Calculated properties

Crystal, Space group, Case, Method, Remark, Largest spin moment on one atom [μB], measured
K2ReICl5, "I4mm, no. 107", -, HSE06, -, 2.647, -
Ba2LaRuO6, "R-3, no. 148", -, optB88-vdW, -, 1.883, "Ba2LaRuO6 (P-1): ordered moment 1.96 μB (powder, for Ru, neutron diffraction)"
protactinium tetrabromide, "I41/amd, no. 141", -, PBEsol, -, 0.922, -
In3GaSb4, "P-43m, no. 215", "substitutional hafnium impurity at the gallium site, 1 in 4", r²SCAN, -, 0.432, -
GaS, -, "neutral Ga vacancy in a sheet, 36-atom cell", PBE, -, 0.140, -
triclinic Mn4Al11, -, -, LDA, -, 0.631, -
MgMn4O6, "P-1, no. 2", -, PBEsol, -, 3.601, -
SnGeCr4Si2Se12, -, 2D sheet, r2SCAN+rVV10, -, 2.979, -
KLaTi2O6, "P4/mmm, no. 123", "substitutional hafnium impurity at the lanthanum site, 1 in 4", mBJ, -, 0.123, -
MnBi2Te4, "R-3m, no. 166", "2D sheet, 2 layers", rev-vdW-DF2, -, 4.163, -
MgCoF4, "Cmmm, no. 65", -, PBEsol+U, -, 2.729, -
half-Heusler GdPtBi, -, -, r²SCAN, -, 7.040, "ordered moment 7.6 μB (half-Heusler (MgAgAs type), for Gd, 0 K, neutron powder diffraction)"
VCrO2Cl2, -, 2D sheet, RPBE+U, -, 3.106, -
PZT 50/50, "Pmm2, no. 25", "neutral antisite zirconium on the lead sublattice, 30-atom cell", r²SCAN, -, 0.381, -
chromium(II) fluoride(001), "P21/c, no. 14", 9.4 Å film, r²SCAN, -, 3.834, -
nickel metaphosphate(11-20), "P-31m, no. 162", 6.7 Å film, LDA+U, not the ground state, 1.722, -
α-cristobalite silica, -, "neutral silicon vacancy, 24-atom cell", PBE, doubtful, 0.762, -
barringerite (diiron phosphide), -, -, WC, -, 2.016, "ordered moment 2.2 μB (for Fe, the largest, at the site with five P neighbours, by neutron diffraction)"
LaEuV2O8, I-4m2, -, HSE06, -, 5.921, -
BST50, "Amm2, no. 38", "substitutional nitrogen impurity at the oxygen site (site 2 of 4), 8.33% N", PBE, doubtful, 0.247, -
rutile hafnium oxide, -, "substitutional nitrogen impurity at the oxygen site, 1 in 16", PBEsol, doubtful, 0.258, -
WMoSe4, -, "neutral tungsten vacancy in a sheet, 36-atom cell", PBE, -, 0.000, -
TiVO4, P21/m, -, revTPSS, -, 0.930, -
LiMnNbO4, "P4322, no. 95", -, r²SCAN, -, 4.490, -